DFT results

- tetragonal BaMoO4: DFT-r2SCAN formation energy from the elements -2.76 eV atom⁻¹; vs experiment: formation enthalpy -1507.5 kJ/mol (298 K)
- sodium tungsten rhenium oxide Na2WReO6 [P2_1/c]: r²SCAN+rVV10 formation energy from the elements -2.13 eV atom⁻¹
- cesium lanthanum cadmium telluride CsLaCdTe3 [Cmcm]: HSEsol formation energy from the elements -1.33 eV atom⁻¹
- B2CN2 [P3m1]: r²SCAN+rVV10 formation energy from the elements -1.12 eV atom⁻¹
- Eu2Pd6B [Fm-3m]: DFT-r2SCAN formation energy from the elements -0.69 eV atom⁻¹
- defect chalcopyrite CdGa2Se4 [I-4]: DFT-r2SCAN formation energy from the elements -0.75 eV atom⁻¹
- calcium rhodium boride Ca2Rh5B2 [Pbam]: DFT-PBE formation energy from the elements -0.43 eV atom⁻¹
- sodium titanium vanadium oxide NaTiVO5 [C2/c]: DFT-r2SCAN formation energy from the elements -2.81 eV atom⁻¹
- ScAl3CO4 [R3m]: DFT-r2SCAN formation energy from the elements -2.50 eV atom⁻¹
- BaCuSi2O6 [P4/mmm]: r²SCAN+rVV10 formation energy from the elements -2.71 eV atom⁻¹
- NaLiGeS3 [P31]: r²SCAN+rVV10 formation energy from the elements -0.96 eV atom⁻¹
- silver fluoride AgF4 [Im-3m]: DFT-PBE formation energy from the elements -0.77 eV atom⁻¹
- GaTaO3 [R3m]: DFT-r2SCAN formation energy from the elements -2.29 eV atom⁻¹
- iron oxide Fe2O3 [P4_2/m]: r²SCAN+U formation energy from the elements -1.57 eV atom⁻¹; vs experiment: Fe2O3 (hematite, R-3c): formation enthalpy -196.5 kcal/mol (298 K)
- Ce-Ru-Al compound CeRu3Al2 [P6/mmm]: DFT-PBE formation energy from the elements -0.36 eV atom⁻¹
- Eu2PO3N [C2/m]: r²SCAN+rVV10 formation energy from the elements -2.62 eV atom⁻¹
- Li6AsF3 [P4/nmm]: DFT-r2SCAN formation energy from the elements -2.12 eV atom⁻¹
- ThMn2Cu2 [I4/mmm]: DFT-r2SCAN formation energy from the elements -0.06 eV atom⁻¹
- monoclinic WP2: DFT-PBE formation energy from the elements -0.39 eV atom⁻¹
- KAl(CO3)2 [C2/c]: r²SCAN+rVV10 formation energy from the elements -2.12 eV atom⁻¹
- LiCu2PS4 [Pmn2_1]: DFT-r2SCAN formation energy from the elements -0.61 eV atom⁻¹
- potassium iron oxide KFeO2 [R32]: r²SCAN+U formation energy from the elements -1.66 eV atom⁻¹; vs experiment: KFeO2 (Pbca): formation enthalpy -691 kJ/mol, or -1.79 eV/atom (298 K, thermochemical tables)
- Cs2MnPF [P4/nmm]: DFT-r2SCAN formation energy from the elements -1.53 eV atom⁻¹
- RhBO3 [R-3c]: r²SCAN+rVV10 formation energy from the elements -1.80 eV atom⁻¹
- CrSi2P2Br2 [Cm]: DFT-r2SCAN formation energy from the elements -0.50 eV atom⁻¹
- RuOI2 [Immm]: r²SCAN+rVV10 formation energy from the elements -0.48 eV atom⁻¹
- La-Al compound La3Al [R-3m]: DFT-r2SCAN formation energy from the elements -0.23 eV atom⁻¹
- lithium copper platinum oxide LiCuPt6O8 [Pm-3]: DFT-r2SCAN formation energy from the elements -0.67 eV atom⁻¹
- Eu2NI [R-3m]: DFT-r2SCAN formation energy from the elements -1.39 eV atom⁻¹
- Na2S2O6 [Pnnm]: DFT-PBE formation energy from the elements -1.57 eV atom⁻¹; vs experiment: Na2S2O6 (phase not stated): formation enthalpy -399.9 kcal/mol (298 K)
- TlSr2NiO5 [P4/mmm]: DFT-r2SCAN formation energy from the elements -1.89 eV atom⁻¹
- barium strontium manganese oxide Ba2Sr3Mn5O15 [P4/mmm]: r²SCAN+U formation energy from the elements -2.46 eV atom⁻¹